DFT results

With rev-vdW-DF2, we obtain for ordered GeSe0.25S0.75 (No. 160) a single-crystal elastic constant C33 of 41.42 GPa, a single-crystal elastic constant C44 of 36.81 GPa, a frequency of the highest optical mode at Γ in the computed cell of 210.6 cm^-1, a mixing energy relative to GeS and GeSe in the R3m structure of 7.223 meV per atom, a ν_VRH of 0.244 and a longitudinal acoustic velocity (polycrystalline average) of 4.172 km s⁻¹.
Calculations on Ti_Zr (site 2 of 2) in ordered Hf0.5Zr0.5H2 (No. 74) (1/4 substitution) with r2SCAN+rVV10 yield a substitution energy E_sub of 0.42 eV.
In experiments on bulk SrCl2 (Fm-3m), the band gap is 7.5 eV (Cl K and L2). With HSE06@PBE, we obtain for the (010) surface of SrCl2 (Pnnm) (16.6 Å film) a calculated min. direct gap of 6.449 eV.
With GGA-PBE, we obtain for Ge_Sn× in ordered Si0.5Ge0.25Sn0.25 (No. 115) (32-atom cell, chemical potentials of the pure elements) a defect formation energy of -0.26 eV.
Calculations on Zr substituting for Nb in NbNiSi (F-43m) (1 in 8) with GGA-PBE (remark: doubtful) yield a mean density of states in a window of roughly ±0.4 eV centred on EF of 0.759 states/eV per atom.
With rigid-ion Morse (force field), we obtain for Ca2TiSnO6 (No. 123) a bulk modulus B0 of 168 GPa.
Calculations on the (100) surface plane of CoB (No. 62) (10.2 Å thick film) with vdW-DF-cx yield a work function Φ of 4.18 eV.
With GGA-PBEsol, we obtain for the (100) surface of ZrGeO4 (Cmmm) (6.5 Å film) a surface energy γ of 0.72 J/m².
With PET-MAD-S 1.6 (machine-learned potential), we obtain for Hf3Zr2N5 (Immm) a bulk modulus B0 of 220 GPa.
Experimentally, Mg0.25Zn0.75O (alloy, wurtzite, P63mc) has a band gap of 3.8 eV (film, 300 K, optical absorption). Calculations on ordered Mg0.25Zn0.75O (No. 8) with LDA yield a calculated band gap of 1.19 eV.
Calculations on the (001) surface plane of B1 MgSe (13.6 Å thick film) with GGA-PBE yield an ionization potential of 5.43 eV.
Calculations on the (11-20) surface plane of InGaNSb (No. 160) (7.8 Å thick film) with GGA-PBEsol yield a CBM depth below vacuum of 4.39 eV.
Calculations on Br_S (site 3 of 5) in ordered CdS0.625Se0.375 (No. 156) (1/15 substitution) with GGA-PBEsol yield a substitution energy E_sub of 0.56 eV.
Calculations on the (10-10) surface plane of TiS (No. 194) (11.0 Å thick film) with r²SCAN yield a mean density of states in a window of roughly ±0.2 eV centred on EF of 0.840 states/eV per atom.
With GGA-PBE, we obtain for the (11-20) surface plane of Ga3PAsSb (No. 156) (4.1 Å thick film) an ionization potential of 5.07 eV.
Calculations on the (001) surface plane of InCl (No. 63) (9.0 Å thick film) with rSCAN (remark: doubtful: it includes the strain energy of another functional's geometry) yield a surface energy γ of 0.13 J/m².
With LDA, we obtain for N_O in spinel ZnGa2O4 (No. 227) (x_N = 12.5%) a net magnetic moment of the simulation cell (spin only) of 1 μB and a largest local spin magnetic moment μ_spin of 0.218 μB.
Calculations on LiRhAl2 (No. 225) with PET-MAD-S 1.6 (machine-learned potential) yield a ΔHf of -0.74 eV per atom.
With PBEsol+D3(BJ)+SOC, we obtain for the (11-20) surface plane of LiGeSi (No. 160) (9.7 Å thick film) a mean density of states in a window of roughly ±0.2 eV centred on EF of 0.297 states/eV per atom.
As measured, GaSe (P63/mmc) has a band gap of 3.5 eV (film, doped, 1 layer, 77 K, scanning tunnelling spectroscopy). With r²SCAN, we obtain for a two-dimensional crystal of beta-GaSe (number of layers: 2) a calculated band gap of 2.00 eV.
With GGA-PBE, we obtain for the (11-20) surface plane of ordered Mg0.5Zn0.5O (No. 156) (6.6 Å thick film) a CBM depth below vacuum of 3.63 eV.
With GGA-PBEsol, we obtain for the (010) surface of CdAs (Pbca) (3.9 Å film) a surface energy γ of 0.45 J/m².
In the lab, the (001) surface of KI (Fm-3m) shows a surface energy of 0.139 J/m² ((001) face, extrapolated to 0 K, cleavage or contact angle). With PW91, we obtain for the (001) surface of KI (Fm-3m) (7.2 Å film) (remark: doubtful: it includes the strain energy of another functional's geometry) a surface energy γ of 0.08 J/m².
Calculations on Si3GeSn2 (No. 156) with LDA (remark: doubtful) yield a mean density of states in a window of roughly ±0.2 eV centred on EF of 0.057 states/eV per atom.